crystal  symmetry  system  functional  remark  result  measured
Cs2ZnSi  #63  -  SevenNet-l3i5 (machine-learned potential)  -  GH 6.63 GPa; Young's modulus E in the Hill approximation 16.94 GPa; VRH Poisson's ratio 0.278; polycrystalline longitudinal elastic wave velocity vl 2.337 km/s; aggregate shear-wave velocity VS 1.296 km/s; Debye temperature ΘD from the average sound velocity 128.1 K  -
YAg5Sb  #123  -  DFT (PBEsol)  -  E_f 0.01 eV per atom  -
Mg4AlSn  #123  -  DFT (PBEsol)  -  E_f -0.02 eV per atom  -
KVCl6  #216  -  HSE06 hybrid DFT  -  E_f -1.29 eV per atom  -
BeS  #136  -  PET-OMAD-S (machine-learned potential)  -  c44 52.48 GPa; VRH Poisson's ratio 0.276; polycrystalline longitudinal elastic wave velocity vl 7.901 km/s; aggregate shear-wave velocity VS 4.392 km/s; Debye temperature ΘD from the average sound velocity 592.6 K  -
ScAgCuAl  #216  -  LAK  -  E_f -0.26 eV per atom  -
BaAl2S4  #66  -  vdW-DF2  -  calculated band gap Eg 3.67 eV  BaAl2S4 (cubic, Pa-3): band gap = 4.1 eV
AgCu2PS4  #31  +2.4% axial strain in the [010] direction  r2SCAN meta-GGA  -  a-axis length 7.549 Å; lattice constant b 6.418 Å; length of lattice vector c 6.152 Å; density 4.392 g/cm³; average distance from each atom to its closest neighbor 2.187 Å; distance from copper to the closest atom in its first coordination shell 2.284 Å  AgCu2PS4 (Pmn21): a = 7.632, b = 6.292, c = 6.176 Å (single crystal, 293 K, single-crystal X-ray diffraction, on the paper's own axes)
HfZnCuAl  #216  -  r2SCAN meta-GGA  -  E_f -0.22 eV per atom  -
MgGeN2  #122  -  B3PW91  -  atomic volume 11.7 Å³ per atom  -
Sc2AsTe  #166  -  AM05  -  atomic volume 22.2 Å³ per atom  -
BeZn2Te3  P3m1  -  r²SCAN0  -  calculated band gap Eg 3.61 eV  -
AgNCO  #11  -  rVV10  -  atomic volume 15.0 Å³ per atom  volume = 14.89 Å³/atom (diffraction)
ordered In0.75Al0.25N  #215  -  r2SCAN meta-GGA  without LO-TO splitting  maximum zone-center phonon frequency (no LO-TO splitting) 647 cm⁻¹  -
Sc3Ni2Zn  #123  (100) biaxial strain, ε = +1.2%  DFT (PBEsol)  -  atomic volume 16.3 Å³ per atom  -
ordered Sn0.25Ge0.75  #166  -  MACE-MPA-0 (machine-learned potential)  -  lowest Γ-point phonon frequency excluding acoustic modes (imaginary reported as negative) 37.55 cm⁻¹  -